Computed values

crystal, symmetry, system, method, result, experiment
Fe2Li4O9Zr2, Cmmm, -, r2SCAN+U, net magnetization 0.00 μ_B/atom, -
Ra2SeBr2, Pnma, -, r2SCAN+rVV10, formation energy per atom -2.34 eV/atom, -
SnRu2O2Cl4, C2/m, -, r²SCAN, calculated bandgap 0.09 eV, -
Br2Hg3Te2, I2_13, -, r2SCAN+D4, mass per unit volume 7.53 g/cm³; signed distance to the hull of all other phases (positive above) -52 meV/atom, "density = 7.59 g/cm³ (cubic, calculated from X-ray cell)"
CaLu2O4, Fd-3m, temperature: 300, "self-consistent phonons (a learned potential corrected by PBEsol, on DFT's structure as the potential relaxed it when warm)", "SCPH static-limit frequency of the lowest superlattice phonon at 300 K with a potential corrected to the PBEsol level 56 1/cm; static frequency of the softest cell-doubling phonon at 300 K (SCPH, PBEsol-corrected potential) 56 1/cm; static SCPH frequency of the lowest Γ-point optical mode at 300 K with a PBEsol-corrected potential 70 1/cm; anharmonicity measure σ at 300 K including zero-point motion (SCPH, PBEsol-corrected potential) 0.23; SCPH volume V at T = 300 K using an interatomic potential corrected to PBEsol 14.87 Å3/atom; vibrational Helmholtz free energy F_vib at T = 300 K from SCPH calculations with a PBEsol-corrected interatomic potential 24.0 meV/atom", CaLu2O4 (Pnma): volume = 13.29 Å³/atom (diffraction)
Ti2Fe3Si, P63/mmc, no spin, r²SCAN, volume 12.2 Å3/atom, -
CoNiPt5, Amm2, -, r²SCAN, volume 14.2 Å3/atom, -
FeO6Sb2, Immm, -, r2SCAN+U, formation energy per atom -1.56 eV/atom, -
F5Fe2ORb, Imma, -, r2SCAN+U, formation energy per atom -2.53 eV/atom, -
IrO7Sr4, P-42_1m, -, r²SCAN, net magnetization 0.00 μ_B/atom, -
KYPb, F-43m, -, HSE06, net magnetization 0.00 μ_B/atom, -
rock-salt CsF, Fm-3m, -, r2SCAN0, calculated minimum vertical gap between the valence and conduction bands 8.55 eV; mass per unit volume 4.71 g/cm³; signed distance to the hull of all other phases (positive above) -361 meV/atom, density = 4.64 g/cm³ (single crystal)
CaH3Li, R-3c, -, r²SCAN, mass per unit volume 1.71 g/cm³; signed distance to the hull of all other phases (positive above) 24 meV/atom; cohesive energy Ec 2.70 eV/atom, -
BaF4Ni, C2/c, -, r2SCAN+U, calculated minimum vertical gap between the valence and conduction bands 4.92 eV, -
melilite-type Na2O7V2Zn, -, -, r²SCAN, net magnetization 0.00 μ_B/atom, -
Mg5Po3Te2, Cmc21, -, r2SCAN+rVV10, mass per unit volume 4.74 g/cm³; signed distance to the hull of all other phases (positive above) 1 meV/atom; cohesive energy Ec 2.99 eV/atom, -